DFT results

Formula; Space group; Case; Theory; Remark; Result; measured
orthorhombic Fe5 Ni1; Cmmm, No. 65; -; DFT-r2SCAN; -; "elongation of the equilibrium morphology 1; flatness of the equilibrium crystal shape 1.02; average surface energy of the equilibrium crystal shape 2.502 J m⁻²; E_f of a 5 nm nanoparticle 0.181 eV atom⁻¹; sphericity of the Wulff shape 0.96"; -
monoclinic O11 Sr4 V4; Pm, No. 6; -; DFT-r2SCAN; -; formation energy per atom -2.9 eV atom⁻¹; -
2H-silicon; -; -; DFT-r2SCAN; -; formation energy per atom 0.0 eV atom⁻¹; -
cubic Na8 Sb4 Sn1; Fd3̄m, No. 227; -; G₀W₀@r²SCAN (with r²SCAN's spin-orbit coupling added); -; "smallest direct bandgap in single-shot GW (G₀W₀) with spin–orbit effects 1.00 eV; calculated energy difference between the lowest direct and fundamental quasiparticle gaps (G₀W₀ including spin–orbit coupling) 0.00 eV"; -
orthorhombic Ge2 Mg1 O5(110) slab; Cmcm, No. 63; -; DFT-r2SCAN; -; ionization potential (IP) 7.1 eV; -
monoclinic Ag1 Sb2; C2/c, No. 15; -; DFT-r2SCAN; -; "shear modulus G 18 GPa; Young modulus 47 GPa"; -
monoclinic Ag2 Ge1 Hg1 S3 Se1; Cm, No. 8; silver-site palladium; the study of a defect (r²SCAN, against HSE06's band edges); -; defect formation energy (DFE) with EF at the center of the band gap, under defect-favoring growth conditions 1.06 eV; -
trigonal Al1 Cu2 Ni3; P3̄m1, No. 164; -; DFT-PBEsol; -; formation energy per atom -0.3 eV atom⁻¹; -
Sc4Mg; I4/mmm; -; r²SCAN+rVV10; -; "shear modulus G 32 GPa; Young modulus 81 GPa"; -
orthorhombic Cd1 Mg2 Se5 Zn2; Imm2, No. 44; -; DFT-r2SCAN; -; optical dielectric constant calculated with r2SCAN 5.43; -
SrTa2O6; Pnma; -; r²SCAN (on a learned potential's structures, which DFT didn't relax again where its forces were small, with any size correction from that potential's own relaxations); here with no correction for the supercell's size; Em(V_O) along the lowest-barrier path 1.13 eV; -
orthorhombic Rh1 Ta1 Te4; Pmn2₁, No. 31; -; r²SCAN+D4; -; average volume per atom 27 Å³/atom; -
orthorhombic Pt3 Te2; Cmcm, No. 63; -; DFT-r2SCAN; -; average volume per atom 20 Å³/atom; -
rhombohedral Ag3 N1 O3 Se1; R3c, No. 161; start: r²SCAN; GW (G₀W₀@r²SCAN); -; calculated bandgap 2.1 eV; -
orthorhombic Cs2 Li1 P1 Se4; Fddd, No. 70; -; DFT-HSE06; -; "calculated minimum direct band gap 2.73 eV; calculated band gap with SOC 2.73 eV"; -
tetragonal Ni6 Se1 Sn1 Te1; I4mm, No. 107; -; r²SCAN+rVV10; -; bulk modulus B 136 GPa; -
TaB; Cmcm; (041) surface; DFT-r2SCAN; -; work function φ 4.7 eV; TaB (Cmcm): work function = 2.9 eV
V3AlC2; P63/mmc; (10-10) surface; DFT-r2SCAN; -; E_surf 2.2 J m⁻²; -
cubic N4 Ti3 Zr1(100) slab; Pm3̄m, No. 221; -; the study of adsorption in BEEF-vdW (on RPBE's structures); -; Bayesian error estimate σ for the adsorption energy of oxygen (BEEF-vdW) 0.37 eV; -
cubic barium metaplumbate(210) slab; Pm3̄m, No. 221; -; r²SCAN+rVV10; -; E_surf 1.2 J m⁻²; -
Bi3SbTe6; P21/m; scheme: MBD-FI, parts: layers; HSE06 without dispersion (on r²SCAN+rVV10's structures); -; E_exf (HSE06, no dispersion) 17.7 meV/Å^2; -
CaGaO2Cl; C2/m; -; r²SCAN+rVV10; -; total magnetic moment per atom 0.0 μB/atom; -
tetragonal Be1 Ca1 Se2; I4̄2d, No. 122; -; DFT-HSE06; -; formation energy per atom -1.4 eV atom⁻¹; -
trigonal Ag2 Ca1 Te2; P3̄m1, No. 164; -; DFT-HSE06; -; "HSE06 hole complexity factor 0.9; HSE06 hole effective mass along the lightest direction 0.30 m_0; mh* in the heaviest direction (HSE06) 0.72 m_0; HSE06 minimum direct VB1–VB2 splitting near the VBM 0.11 eV; assured HSE06 complexity factor for holes 0.9; assured valence-band density of states effective mass at the HSE06 level 0.35 m_0"; -
FeCoB; Fmmm; (100) surface, slab: large; RPBE; -; "adsorption energy of atomic hydrogen at the GGA-RPBE level -0.47 eV; adsorption energy of atomic nitrogen at the GGA-RPBE level -0.55 eV; DFT-RPBE ΔΔE_ads(H − N) 0.085 eV"; -
orthorhombic Au3 In4 K1; Pnma, No. 62; neutral potassium vacancy, K-rich chemical potentials; DFT-r2SCAN; -; E_f 1.8 eV; -
tetragonal Hg1 K2 Sn1 Te4; I4̄2m, No. 121; -; DFT-r2SCAN; -; calculated bandgap 0.8 eV; -
monoclinic O9 V4 Zn2; C2/c, No. 15; -; r²SCAN+U; -; "shear modulus G 50 GPa; Young modulus 130 GPa"; -
trigonal Al1 O3 Si1(101̄0) slab; P3̄1m, No. 162; -; HSE06, as a correction to r²SCAN+rVV10; -; "ionisation energy calculated with HSE06 6.86 eV; electron affinity χ calculated with HSE06 0.02 eV"; -
CuAlP2S6; R3; scheme: MBD-FI, parts: layers; HSE06+TS (on r²SCAN+D4's structures, with its gain from restacking); -; exfoliation energy per unit area (HSE06+TS-vdW) 20.9 meV/Å^2; -
tetragonal Cu1 In3 P2 Te2; P4̄m2, No. 115; -; DFT-HSE06; -; calculated bandgap 0.8 eV; -
monoclinic lutetium orthovanadate (LuVO₄); C2/m, No. 12; -; DFT-HSE06; -; "calculated minimum direct band gap 4.82 eV; density 5.49 g/cc; signed distance to the hull of all other phases (positive above) 70 meV atom⁻¹"; "LuVO4 (I41/amd): band gap = 3.87 eV (luminescence excitation spectra); LuVO4 (zircon type, I41/amd): density = 6.23 g/cm³"